Calculated properties

formula & symmetry & system & functional & calculated band gap [eV] & experiment \\
\hline
FrHO & Cmc2_1 & - & PBEsol & 3.00 & - \\
Ta2WB2 & P4/mbm & - & HSE06 & 0.00 & - \\
Rh2HgO4 & Fd-3m & - & HSE06 & 2.07 & - \\
InAg2Hf & F-43m & - & HSE06 & 0.00 & - \\
Hg5MgSe2Te4 & Cm & pressurized to 2 GPa & r2SCAN-L & 0.00 & - \\
LiNb3O8 & Cm & at 4 GPa & DD-RSH-CAM & 5.06 & LiNb3O8 (P21/c) at ambient pressure: band gap = 3.76 eV (powder, diffuse reflectance) \\
Nb2TaHfC2 & P3m1 & constrained to the TiTaNb2C2 lattice & WC & 0.00 & - \\
AuAg2Pt3Ca3Sr3 & C2 & +2.4% biaxial strain parallel to (100), zero out-of-plane strain & HSE06 & 0.00 & - \\